First-principles data

ScYN2 (P4/nmm) by MACE-MPA-0 (machine-learned potential) → mean atomic volume 13.3 Å3/atom
TaVN (P3m1) by r2SCAN → mean atomic volume 12.0 Å3/atom
TiAl3-type TaGa3, biaxial ε∥ = -1.2%, (001) plane by PBEsol → mean atomic volume 15.1 Å3/atom [experiment: unstrained TaGa3 (I4/mmm): volume = 16.05 Å³/atom (diffraction)]
PtCu2 (P-3m1) by r2SCAN → mean atomic volume 13.0 Å3/atom
zircon-type ZrSiO4, under an applied pressure of 10 GPa by rigid-ion Morse (force field) → mean atomic volume 10.5 Å3/atom [experiment: ZrSiO4 (I41/amd) at ambient pressure: volume = 10.95 Å³/atom (diffraction)]
LiNO3 (lithium nitrate) (R-3c), biaxial ε∥ = +0.8%, (0001) plane by PET-OMAD-S (machine-learned potential) → mean atomic volume 9.6 Å3/atom
beta-LiAl (Fd-3m), -1.5% uniaxial strain along [111] by PBE+D4 → mean atomic volume 15.4 Å3/atom
rock-salt scandium monoselenide, under uniaxial strain of +1.5% in the [110] direction by SevenNet-l3i5 (machine-learned potential) → mean atomic volume 20.6 Å3/atom [experiment: unstrained ScSe (Fm-3m): volume = 20.09 Å³/atom (diffraction)]
hcp titanium, under an applied pressure of 12 GPa by MEAM (force field) → mean atomic volume 16.1 Å3/atom [experiment: Ti (P63/mmc) at ambient pressure: volume = 17.64 Å³/atom (diffraction)]
zinc-blende GaSb (F-43m), at 4 GPa by PBE+D3(BJ) → mean atomic volume 26.9 Å3/atom
C15 Laves phase TaV2 by MACE-MPA-0 (machine-learned potential) → mean atomic volume 15.1 Å3/atom [experiment: volume = 15.29 Å³/atom (diffraction)]
rock-salt ScS (Fm-3m), at 4 GPa by r2SCAN → mean atomic volume 17.1 Å3/atom [experiment: ScS (Fm-3m) at ambient pressure: volume = 17.23 Å³/atom (diffraction)]